DFT results

With HSE06 with spin-orbit coupling, we obtain for Ba$_{3}$O$_{15}$Sr$_{2}$Ti$_{5}$ [C2/m] (on the r2SCAN structure) a calculated E$_{g}$ of 3.2 eV. In experiments on Ba0.6Sr0.4TiO3 (alloy, Pm-3m), the optical gap is 3.1 eV (ceramic, UV-vis absorption).

With DD-RSH-CAM with spin-orbit coupling, we obtain for orthorhombic ZnGeN2 [Pna21] (on the r2SCAN structure) a calculated E$_{g}$ of 3.8 eV. When ZnGeN2 (Pna21) is measured, the band gap is 3.2 eV (powder, diffuse reflectance at room temperature).

Calculations on LiZnN [F-43m] with r²SCAN0 yield a calculated E$_{g}$ of 2.9 eV. In experiments on LiZnN (F-43m), the band gap is 1.91 eV (at an unstated temperature).

With r²SCAN0, we obtain for Cl$_{5}$Hg$_{7}$InS$_{6}$ [P-1] a calculated E$_{g}$ of 3.5 eV. In experiments on Cl5Hg7InS6 (triclinic), the band gap is 2.54 eV.